ordered PbS0.75Se0.25 (Pmmm, No. 47) by rVV10 => length of lattice vector a 4.300 Å, b-axis length 6.088 Å, c-axis length 8.605 Å
Ga5N2P2Sb (R3m, No. 160), (11-20) surface plane, 7.3 Å film by HSE06 hybrid DFT => calculated VBM–CBM gap 0.63 eV
Hf2ZnSi, (010) thin film, about 9 Å thick (on the ordered crystal's own axes), with Cd for the outermost Zn by DFT (PBEsol) => DOS within ~0.2 eV of EF 0.885 states/eV per atom
NaNiO2 (Pmmn, No. 59), (010) surface plane, 9.0 Å film by optB88-vdW => ionisation energy 3.97 eV
In12GaSn3 (P4/mmm, No. 123), neutral missing In atom (site 1 of 5), 32-atom cell by DFT-LDA => DOS within ~0.4 eV of EF 0.504 states/eV per atom
YAP (YAlO3), substitutional Pd on the Al site, 25% Pd by DD-PBE0 (remark: doubtful) => calculated width of the largest electronic gap close to EF 3.479 eV
V2CGe (R3m, No. 160) by WC => DOS within ~0.4 eV of EF 0.680 states/eV per atom
TaIr, (101) film, about 11 Å thick ({210} on the underlying cubic axes), with Co for the outermost Ir by mBEEF => DOS within ~0.2 eV of EF 0.916 states/eV per atom
CoAuCu4Sn6 (C2/m) by SevenNet-0 (machine-learned potential) (remark: without LO-TO splitting) => maximum zone-center phonon frequency (no LO-TO splitting) 212 cm⁻¹
ordered Cd0.2Hg0.8Te (Imm2, No. 44), (100) surface plane, 9.2 Å film by r2SCAN meta-GGA (remark: doubtful: the cells may differ in a second way, such as a distortion that only some of them made, so their differences needn't come from the stated change) => E_vac − E_CBM 4.13 eV
ordered In0.75Al0.25Sb (Fmm2, No. 42) by DFT (PBEsol) => mean atomic volume 33.2 A^3/atom
orthorhombic MnNiGe, neutral antisite Ge on the Mn sublattice, 24-atom cell by r2SCAN meta-GGA => DOS within ~0.4 eV of EF 0.446 states/eV per atom, spin polarization near EF -14.80 %, cell spin magnetic moment 23.94 Bohr magnetons, maximum local spin moment 3.682 Bohr magnetons
Mg2SnSiP4 (I-4, No. 82), (100) surface plane, 14.5 Å film by r2SCAN+rVV10 => surface energy γ 1.17 J m⁻²
Fr2PtH2 (I4/mmm, No. 139) by r2SCAN meta-GGA => mean atomic volume 27.8 A^3/atom
Cs2PbF2Cl2 (I4/mmm, No. 139), (100) surface plane, 9.7 Å film by DFT-LDA (remark: doubtful: it includes the strain energy of another functional's geometry) => surface energy γ 0.28 J m⁻²
La2PtAs2 (P63/mmc, No. 194), (10-10) surface plane, 11.3 Å film by r2SCAN meta-GGA => calculated VBM–CBM gap 0.00 eV
TiNbO4 (Pmma, No. 51), (100) surface plane, 5.8 Å film by HSE06 hybrid DFT => calculated VBM–CBM gap 0.71 eV
PbFAt (P4/nmm) by rSCAN => calculated VBM–CBM gap 1.81 eV
SrPb2F6 (Immm), (001) surface, 12.4 Å film by r2SCAN meta-GGA => E_vac − E_CBM 1.86 eV
Cu3Nb2O8 (P-1, No. 2) by r2SCANh (remark: not the ground state) => calculated energy of the lowest unoccupied state relative to the highest occupied state 2.179 eV, maximum local spin moment 0.735 Bohr magnetons; vs experiment: ordered moment = 0.89 μB (triclinic, polar helicoidal magnetic phase, powder, for Cu, 1.6 K)
KLiHgF6 (P312), (11-20) surface, 8.1 Å film by HSE06 hybrid DFT (remark: doubtful: the cells may differ in a second way, such as a distortion that only some of them made, so their differences needn't come from the stated change) => ionisation energy 8.84 eV
Ga4BP5 (R3m) by DD-RSH-CAM => calculated width of the largest electronic gap close to EF 1.536 eV, calculated energy of the lowest unoccupied state relative to the highest occupied state 1.536 eV
FeCoGa (I4mm), (100) surface, 5.7 Å film by HSE12s => calculated VBM–CBM gap 0.00 eV
V5Al4 (I4/mmm, No. 139), (110) surface plane, 18.4 Å film by DFT-LDA => DOS within ~0.2 eV of EF 0.685 states/eV per atom